Calculations on Ba3O11Tc2Ti2 (space group Cmm2, #35) with r2SCAN+U yield a mean atomic volume of 12.8 Å3/atom.
Calculations on BaThTa2O8 (space group I-4) with r2SCAN meta-GGA yield a magnetization M of 0.00 μB/atom.
Calculations on BaLaMnFeO6 (space group F-43m) with r2SCAN meta-GGA yield a theoretical density of 6.72 g/cc, a ΔE vs. competing phases of 39 meV atom⁻¹ and a cohesive energy of 5.76 eV atom⁻¹.
Calculations on HfTiN2Br2 (space group Pmmn) with r2SCAN+D3 yield a theoretical density of 5.84 g/cc and a ΔE vs. competing phases of 29 meV atom⁻¹.
Calculations on As2CuNi5Si (space group Amm2, #38) with r2SCAN meta-GGA yield a mean atomic volume of 12.1 Å3/atom.
With r2SCANh, we obtain for Ba3Hf2SnO9 (space group P-3m1) a magnetization M of 0.00 μB/atom.
With r2SCAN meta-GGA, we obtain for HgNTi3 (space group Pm-3m, #221) a magnetization M of 0.29 μB/atom.
Calculations on Ag2CrCs2S4 (space group Fddd, #70) with r2SCAN+rVV10 (remark: the magnetic order is undecided) yield a max. atomic moment of 1.90 Bohr magnetons, a net magnetization of 0.09 T and an energy by which FM order is favored over the best competing order of 0.0 meV per magnetic atom.
With r2SCAN meta-GGA, we obtain for Cr3KO8 (space group P-3m1, #164) a magnetization M of 0.00 μB/atom.
Calculations on antifluorite K2Te with r2SCAN meta-GGA yield a mean atomic volume of 45.6 Å3/atom. In the lab, it shows a volume of 46.50 Å³/atom (diffraction).
Calculations on H4P4Ru (space group C2/c, #15) with r2SCAN meta-GGA yield a formation energy per atom of -0.24 eV atom⁻¹.
With an optimally tuned hybrid (PBE-based), we obtain for CaSbO2Cl (space group P21/m) a tuned short-range exact-exchange admixture of 40.1 % and a quadratic spread of the Wannier function used to tune the functional of 1.69 Å².
With r2SCAN meta-GGA, we obtain for KP2Rh2 (space group I4/mmm, #139) a theoretical density of 5.09 g/cc, a ΔE vs. competing phases of -99 meV atom⁻¹, a cohesive energy of 4.55 eV atom⁻¹ and an electronic density of states at the Fermi level N(EF) of 0.27 per eV per atom.
Calculations on alpha-AlAsO4 with DFT (PBE) yield a magnetization M of 0.00 μB/atom.
With r2SCAN meta-GGA, we obtain for Li3PS4 (space group R3c, #161) a magnetization M of 0.00 μB/atom.
Calculations on Au2GdMg (space group Fm-3m, #225) with r2SCAN+rVV10 yield a B0 of 93 GPa.